DFT results

Be$_5$Zr (space group P6/mmm, no. 191) | DFT (r2SCAN) | net spin moment 0.00 μB/atom
BiSCl (bismuth sulfochloride) (space group Pnma, no. 62) | DFT (PBE) | mass density 5.11 g/cm³ | signed distance to the hull of all other phases (positive above) -16 meV/atom | E$_{coh}$ per atom 3.02 eV atom⁻¹ [experiment: density 6.04 g/cm³ (298 K, X-ray)]
BCl$_6$K$_3$ (space group C2/m, no. 12) | hybrid DFT (HSE06) | calculated direct band gap 4.20 eV
M-ytterbium tantalate | DFT (PBEsol) | ΔE(f → empty bands) in the Hubbard-I limit 7.8 eV
NaYF$_4$ (sodium yttrium fluoride) (space group P4/mmm, no. 123) | DFT (r2SCAN) | mass density 3.98 g/cm³ [experiment: NaYF4 (β, fluorite structure, Fm-3m): density 3.87 g/cm³ (298 K)]
Li2Ge2Se5 (space group Cmc21) | hybrid DFT (HSE06) | calculated band gap 2.59 eV
AgV3S6 (space group P-1) | DFT (r2SCAN) | mass density 3.82 g/cm³ | signed distance to the hull of all other phases (positive above) 17 meV/atom | E$_{coh}$ per atom 4.40 eV atom⁻¹ | electronic density of states at the Fermi level N(E$_F$) 0.08 per eV per atom
BiNbO$_4$ (bismuth niobate) (space group Cmc2$_1$, no. 36) | r2SCAN+rVV10 | average volume per atom 13.6 Å³ per atom [experiment: BiNbO4 (P-1): volume 13.55 Å³/atom (diffraction)]